Bi4Sb4TeSe11 in Pm, No. 6 | PBEsol+D3 (remark: doubtful: it includes the strain energy of another functional's geometry) | E_mix (ref. BiSbTe3 and BiSbSe3, both C2/m) -2.340 meV per atom
zinc fluoride (ZnF2), slab cut parallel to the (001) plane, thickness ≈ 8 Å, Hg substituted for the outermost Zn | DFT-PBEsol | average nearest-neighbor distance 1.991 Å | vertical distance between the top and bottom atoms 6.799 Å | dNN between a substituted site and the rest of the film 2.040 Å
HfSnS4 in P-3m1, No. 164 | DFT-HSE06 | calculated maximum bandgap in the neighbourhood of the Fermi energy 1.907 eV | calculated occupied-unoccupied gap 1.907 eV
In2AlAs3 in P3m1, No. 156, substitutional selenium on the arsenic site (Se_As) (site 5 of 6), 1 in every 24 substituted | DFT-r2SCAN (remark: doubtful) | substitution energy 0.15 eV
MnP-type IrSi in Pnma | MACE-MPA-0 (machine-learned potential) | average volume per atom 14.4 Å^3/atom; vs experimental value: volume = 13.99 Å³/atom (diffraction)
HgTe in P3221, (10-10) surface, 13.7 Å film | DFT-PBE | average nearest-neighbor distance 2.748 Å | slab thickness d between the centres of the outermost atoms 13.33 Å | min. internuclear distance 2.688 Å
BaAl2TiO6 in R-3, Ge substituting for Al, 1 in 8 | DFT-PBE | M_tot per cell 0.999 Bohr magnetons | largest on-site spin moment 0.266 Bohr magnetons
MnPdTe2(11-20) surface in P-3m1, No. 164, film thickness 6.2 Å | DFT-PBEsol | work function Φ 4.70 eV